DFT results

We ran DFT-PBEsol on intermetallic CoAu2Cu (C2/m) (P = 6 GPa) and found that its N(E) within ~0.2 eV of EF is 0.995 states/eV per atom, its spin polarization P close to the Fermi level is -71.63 % and its highest spin moment of any atom is 1.662 Bohr magnetons.
When the barium strontium bismuth chloride BaSrBiCl (P4/mmm) is calculated with DFT-r2SCAN (remark: doubtful: so small a gap may close between the k-points), the computed E_gap is 0.0 eV.
When Ga6In2Se5S3 (P3m1) is calculated with SevenNet-0+D3(BJ) (machine-learned potential), the formation energy is -0.6 eV atom⁻¹.
We ran SevenNet-0 (machine-learned potential) on GeSi3O8 (P-4m2) (at 6 GPa) and found that its V/N is 17 Å^3/atom.
We ran DFT-PBEsol on the yttrium gallium nitride Y2Ga3N5 (I4/mmm) (in the Y2Sc3N5 lattice) (remark: without LO-TO splitting) and found that its highest phonon wavenumber at q = 0 (without LO–TO splitting) is 670 cm-1.
We ran DFT-PBE on the bismuth vanadium selenide BiVSe4 (Cmmm) and found that its N(E) within ~0.2 eV of EF is 0.731 states/eV per atom, its spin polarization P close to the Fermi level is 38.74 % and its highest spin moment of any atom is 1.081 Bohr magnetons.
When Li6CS (P-6m2) is calculated with PBE+SOC, the N(E) within ~0.2 eV of EF is 0.104 states/eV per atom.
We ran DFT-PBEsol on the sodium copper sulfide NaCuS (P4/nmm) and found that its conduction-band effective mass is 0.11 m₀.
When Se (Pmma) is calculated with PBE+D3(BJ), the V/N is 22 Å^3/atom. In experiments on Se (P21/c), the volume is 28.47 Å³/atom (173 K, diffraction).
We ran PBE+D3(BJ) on ZrHf3S4Se4 (P3m1) (under biaxial strain of +2.4% in the (0001) plane) and found that its computed E_gap is 0.7 eV.
We ran SevenNet-0 (machine-learned potential) on NaCo5O3F5 (Cm) (+1.5% uniaxial strain along [010]) (remark: not the ground state) and found that its total energy per atom referenced to zero strain is 0.553 meV per atom and its uniaxial stress (tension positive) is 0.982 GPa.
We ran SevenNet-l3i5 (machine-learned potential) on Na3As-type Na3Sb (under biaxial strain of -2.4% in the (11-20) plane) (remark: without LO-TO splitting) and found that its highest phonon wavenumber at q = 0 (without LO–TO splitting) is 201 cm-1.
When the tungsten molybdenum oxide W3MoO12 (P4) (uniaxial strain ε = -2% along [001]) is calculated with DFT-PBE, the total energy per atom referenced to zero strain is 1.982 meV per atom and the uniaxial stress (tension positive) is -2.837 GPa.
When 2H-Ge (under biaxial strain of +2.4% in the (0001) plane) is calculated with LAK, the total energy per atom referenced to zero strain is 13.60 meV per atom and the average in-plane normal stress (+ tensile, − compressive) is 3.533 GPa.
When the titanium tantalum aluminum carbide Ti2TaAlC2 (P63/mmc) (under biaxial strain of -3.6% in the (0001) plane) is calculated with DFT (LDA), the N(E) within ~0.4 eV of EF is 0.357 states/eV per atom.
When AlB2-type YB2 (P6/mmm) is calculated with DFT (LDA), the V/N is 12 Å^3/atom. Measurements on it find a volume of 11.98 Å³/atom (diffraction).
When cubic WNa2O4 (under biaxial strain of +2.4% in the (001) plane) is calculated with DFT-PBE, the hole eff. mass (directional harmonic avg.) is 4.410 m₀, the total energy per atom referenced to zero strain is 4.265 meV per atom and the average in-plane normal stress (+ tensile, − compressive) is 2.043 GPa.
When Sn2S3Se (P2/m) is calculated with r2SCAN+rVV10 (remark: doubtful: it includes the strain energy of another functional's geometry), the formation energy is -0.6 eV atom⁻¹.
We ran DFT (LDA) on intermetallic AuIn3 (P63/mmc) (remark: doubtful: it includes the strain energy of another functional's geometry) and found that its formation energy is 0.0 eV atom⁻¹.
We ran DFT-PBE on the tantalum cobalt germanide Ta2Co3Ge (P63/mmc) and found that its V/N is 13 Å^3/atom.
When Ni4SiGe3 (Pm) is calculated with SCAN, the N(E) within ~0.2 eV of EF is 0.267 states/eV per atom.
We ran DFT-r2SCAN on Ta2O5 (Cmmm) (remark: doubtful: it includes the strain energy of another functional's geometry) and found that its formation energy is -3.1 eV atom⁻¹. Experimentally, Ta2O5 (phase not stated) has a formation enthalpy of -2100 kJ/mol, or -3.1 eV/atom (298 K).
When the mercury arsenide Hg4As (R-3m) is calculated with DFT-PBE, the V/N is 25 Å^3/atom.
We ran PBE+U on Eu2Zn3Si (Pmc21) and found that its computed lowest unoccupied minus highest occupied band energy on the Brillouin-zone sampling grid (can exceed the band gap, 0 if smaller than 0.1 eV) is 0.00 eV.
When intermetallic Ta3W2Ru5 (P2/m) (under biaxial strain of -1% in the (001) plane) is calculated with DFT-PBEsol, the N(E) within ~0.2 eV of EF is 0.641 states/eV per atom.
When galena (PbS) (Fm-3m) (+1% biaxial strain in the (001) plane, other dimensions held) is calculated with DFT-PBE, the mean nearest-neighbour distance is 3.004 angstrom, the smallest first-neighbour distance of sulfur is 3.004 angstrom and the largest S–ligand distance in the first coordination shell is 3.034 angstrom.
We ran PET-OMAD-S (machine-learned potential) on Ge2TiSiN4 (I-4) and found that its lowest Γ-point phonon frequency excluding acoustic modes (imaginary reported as negative) is -247.0 cm-1.
When the hafnium cobalt palladium silicide HfCo2PdSi4 (Pm) ((010) in-plane biaxial strain of -2.25%, no out-of-plane cell relaxation) is calculated with DFT-PBE, the mean nearest-neighbour distance is 2.355 angstrom, the smallest first-neighbour distance of silicon is 2.260 angstrom and the largest Si–ligand distance in the first coordination shell is 2.991 angstrom.
We ran DFT (LDA) on intermetallic CaLi5 (P6/mmm) and found that its V/N is 22 Å^3/atom.
We ran PW91 on the aluminum niobium oxide AlNbO4 (P21/c) and found that its hole eff. mass (directional harmonic avg.) is 1.585 m₀.
We ran DFT-PBEsol on a sheet of V2Se3Te and found that its net spin moment is 0.3 μB per atom.
We ran DFT-PBE on HfSiC2 (R3m) (uniaxial strain ε = +1.5% along [1-100]) and found that its average transverse strain is -0.323 %.